gadolinium digermanate (C2/m, No. 12) / DFT (r2SCAN) / bulk modulus K 125 GPa
Zr5Ru3 (P4/mmm, No. 123) / DFT (r2SCAN) / avg. Bader charge (Zr) 1.04 e / avg. Bader charge (Ru) -1.65 e
Sc5AgAu4 (P4/mmm) / DFT (r2SCAN) / lightness (L*) 63 / CIELAB a* (+ red, − green) 17 / b* (CIELAB color) 4 / CIELAB chroma 17
Li2CaGeSe4 (I-42m, No. 121) / DFT (r2SCAN) / magnitude of the Ca quadrupole coupling constant 0.646 MHz / frequency of the uppermost Ca NQR line 0.138 MHz / electric field gradient V_zz at Ge 0.69 ×10²¹ V/m² / germanium electric field gradient (EFG) asymmetry parameter 0.00 / magnitude of the Ge quadrupole coupling constant 3.26 MHz / frequency of the uppermost Ge NQR line 0.543 MHz
Ca3In2N4 (C2/c, No. 15) / DFT (r2SCAN) / ΔE_hull 91 meV atom⁻¹ / crystal binding energy relative to isolated atoms 3.98 eV per atom / mass density 4.78 g/cm^3
NaNi4S2 (Cmmm) / DFT (r2SCAN) / avg. Bader charge (Na) 0.88 e / avg. Bader charge (Ni) 0.21 e / avg. Bader charge (S) -0.87 e
Ba2Mn2Sb2O (P6_3/mmc, No. 194) / DFT (r2SCAN) / mean Mn spin moment together with the spin it induces in its surroundings 4.82 Bohr magnetons
C6H7N3O (C2/c, No. 15) / r2SCAN+rVV10 / mean atomic volume 9 Å3/atom; vs lab value: volume 9.54 Å³/atom (293 K, diffraction)
Sc2Ti2O5Se2 (I4/mmm, No. 139) / DFT (r2SCAN) / conduction-band effective mass 0.98 m_e
Sc2Hf2N3 (C2/m, No. 12) / DFT (r2SCAN) / modulus of rigidity (G) 121 GPa / Young's modulus 298 GPa / Poisson's ratio 0.23 / mass density 8.78 g/cm^3 / incompressibility K 185 GPa / A^U 0.30
Bi2SbS4I (C2/m, No. 12) / r2SCAN+rVV10 / hole effective mass at 19° from the normal to the ab plane 0.28 m_e / hole mass along the b-axis 0.45 m_e / hole mass 19° off the a-axis 0.68 m_e
Ta4Nb3Rh (P4/mmm) / DFT (r2SCAN) (remark: metallic, and in good metals electrons carry most of the heat) / bulk-to-shear modulus ratio 3.68 / longitudinal wave velocity 4.60 km s⁻¹ / transverse speed of sound 2.05 km s⁻¹ / average sound velocity 2.32 km s⁻¹ / Debye temperature 266 K / minimum lattice thermal conductivity 0.72 W m⁻¹ K⁻¹
ZnPtIrO6 (P-31c) / DFT (r2SCAN) / mean atomic volume 11 Å3/atom
C22H36N6NiO2S4 (P-1, No. 2) / r2SCAN+rVV10 / magnitude of the O quadrupole coupling constant 7.77 MHz / frequency of the uppermost O NQR line 2.22 MHz
Sc6HfIn (P4/mmm, No. 123) / DFT (r2SCAN) / hyperbolic bandwidth 0.00 eV / ⟨ε_2^inter⟩ (800–2500 nm) 44
C16H20MnN8O6 (P-1, No. 2) / r2SCAN+rVV10 / modulus of rigidity (G) 8.3 GPa / Young's modulus 22.1 GPa / Poisson's ratio 0.34 / mass density 1.70 g/cm^3 / incompressibility K 16.1 GPa / A^U 11